Calculated properties

compound, space group, case, experiment, theory, remark, volume [Å³ per atom]
Mg2Hg3Zn2Se7, R3m, -, -, HSE06, -, 26.7
Ag2CdSiS2Se2, C2, uniaxial strain ε = +0.8% along [010], -, HSE06, -, 24.1
ordered YTe0.5S0.5, P6_3/mmc, -, -, BEEF-vdW, -, 25.1
PdTe5, C2/m, ε_biax = -2% in the (001) plane, -, PBEsol, doubtful: it relaxed to a cell whose proportions differ from the given one's by over 8%, 26.9
NiPtBi3, P21/m, +0.75% uniaxial strain along [001], -, r2SCAN, -, 23.5
HgPb3Se2Te2, Cmmm, ε_biax = +2.4% in the (010) plane, -, SevenNet-l3i5 (machine-learned potential), -, 32.7
Ag3VSe4, Ima2, -, -, PBEsol, -, 23.0
C4H4N8O2, P21/c, at 3 GPa, "C4H4N8O2 (P21/c) at ambient pressure: volume 10.03 Å³/atom (153 K, diffraction)", PET-OMAD-S+D3(BJ) (machine-learned potential), -, 8.5
W3SeS, Cmcm, -, -, GFN1-xTB (tight binding), -, 16.9
PdIn3Bi3, I4mm, -, -, PET-OMAD-S (machine-learned potential), -, 25.4
Ga2AlPAs2, Imm2, -1% biaxial strain in the (010) plane, -, LDA, -, 21.3
Ag7In2, P-3m1, -, -, r2SCAN, -, 18.3